{"formula": "Cd1 Cs1 La1 Te3", "sg": "No. 63", "xc": "r²SCAN+rVV10", "volume [Å³/atom]": 39, "experimental value": "volume 39.28 Å³/atom (293 K, diffraction)"}
{"formula": "Ag7 Cu1 Ga8 S8 Te8", "sg": "No. 1", "xc": "HSEsol", "volume [Å³/atom]": 25}
{"formula": "Ir2 Nd5 O12", "sg": "No. 12", "xc": "DFT-r2SCAN", "modulus of rigidity [GPa]": 63, "tensile modulus [GPa]": 165}
{"formula": "Ag3 Bi4 La3", "sg": "No. 220", "xc": "DFT-HSE06", "computed minimum direct energy gap [eV]": 0.90}
{"formula": "B2 O6 Sr3", "sg": "No. 167", "xc": "DFT-HSE06", "n-type Fermi surface complexity factor N_v*K* from HSE06": 1, "HSE06 electron effective mass along the lightest direction [mₑ]": 0.36, "HSE06 electron effective mass along the heaviest direction [mₑ]": 0.56, "minimum same-k energy spacing from the lowest conduction band to the next near the conduction band minimum in HSE06 [eV]": 1.2, "assured n-type complexity factor calculated with the HSE06 hybrid functional": 1, "assured electron density-of-states effective mass (HSE06) [mₑ]": 0.48}
{"formula": "O3 Sc1 Y1", "sg": "No. 73", "case": "Cu_i defect", "xc": "the study of a defect (r²SCAN, against HSE06's band edges)", "defect formation energy for a midgap Fermi level, minimized over the allowed atomic chemical potentials [eV]": 2.25, "midgap interstitial formation energy E_form relative to the elemental phase [eV]": 2.25}
{"formula": "InHf4N3", "sg": "P63/mmc", "xc": "DFT (LDA)", "bulk elastic modulus [GPa]": 214}
{"formula": "Ca3 Li1 Sn3", "sg": "No. 12", "xc": "r²SCAN+rVV10", "volume [Å³/atom]": 28}
{"formula": "Ca1 Mg1 O6 Ti2", "sg": "No. 146", "xc": "DFT-HSE06", "computed E_g [eV]": 5.3}
{"formula": "Ca3 Ga2 O6", "sg": "No. 139", "xc": "DFT-PBEsol", "computed E_g [eV]": 1.6}
{"formula": "Ag1 Al1 Cd1 Te3", "sg": "No. 8", "xc": "HSE06+D3", "computed minimum direct energy gap [eV]": 1.46, "bandgap calculated with spin–orbit coupling (SOC) [eV]": 1.33, "crystal density [g/cc]": 5.69, "E_hull (compound itself excluded from the hull) [meV atom⁻¹]": 23}
{"formula": "Tm2O2S", "sg": "P-3m1", "xc": "DFT-HSE06", "remark": "4f levels left out", "computed minimum direct energy gap [eV]": 4.27}
{"formula": "Sr5Sn2Bi", "sg": "I4/mcm", "case": "(112) surface", "xc": "DFT-PBEsol", "specific surface energy [J m⁻²]": 0.6}
{"formula": "Ir3 Mg2 Zr1", "sg": "No. 65", "case": "(110) surface", "xc": "DFT-r2SCAN", "specific surface energy [J m⁻²]": 2.2}
{"formula": "Ba1 Li1 N1", "sg": "No. 62", "xc": "DFT-r2SCAN", "total magnetic moment per atom [μB/atom]": 0.0}
{"formula": "Gd4 N2 Se3", "sg": "No. 12", "xc": "DFT-r2SCAN", "volume [Å³/atom]": 24}
{"formula": "Ag3 Ge3 P6 Sn2", "sg": "No. 217", "xc": "DFT-r2SCAN", "enthalpy of formation [eV atom⁻¹]": -0.1}
{"formula": "NaPb4Se5", "sg": "Immm", "xc": "r²SCAN+rVV10", "crystal density [g/cc]": 7.48, "E_hull (compound itself excluded from the hull) [meV atom⁻¹]": 16, "cohesive energy per atom [eV atom⁻¹]": 3.42, "total DOS at the Fermi energy [per eV per atom]": 0.42}
{"formula": "As2 Ni3 Tm1", "sg": "No. 12", "xc": "r²SCAN+rVV10", "modulus of rigidity [GPa]": 66, "tensile modulus [GPa]": 173}
{"formula": "Cd16 Pb1 Se32 Zn15", "sg": "No. 119", "case": "light: sun, lifetime: 1, gap: HSE06, bands: semilocal", "xc": "a photovoltaic cell's simulation (drift-diffusion, with HSE06's gap and AMSET on r²SCAN's bands)", "solar-to-electric conversion efficiency [%]": 9.5, "Voc (solar illumination) [V]": 0.68, "short-circuit photocurrent normalised to incident solar power [mA/W]": 207, "FF under sunlight [%]": 67}
{"formula": "CaSb2F12", "sg": "P-1", "xc": "HSE06+D3", "computed E_g [eV]": 7.6}
{"formula": "Ir3 P1 Sm1", "sg": "No. 107", "case": "(112) surface", "xc": "RPA, on RPBE's structures", "H adsorption energy (RPA) [eV]": -0.76}
{"formula": "NaHoGeO4", "sg": "Pnma", "xc": "DFT-r2SCAN", "remark": "4f moments left out", "total magnetic moment per atom [μB/atom]": 0.0}
{"formula": "Hf1 Te2", "sg": "No. 164", "xc": "vdW-DF-cx", "total magnetic moment per atom [μB/atom]": 0.0}